Calculated properties

formula & symmetry & theory & V/N [Å³ per atom] & experiment \\
\hline
Rh & No. 166 & optB88-vdW & 14 & Rh (Fm-3m): volume 13.75 Å³/atom (diffraction) \\
MgCd$_{4}$Te$_{5}$ & No. 160 & PET-MAD-S 1.6 (machine-learned potential) & 35 & - \\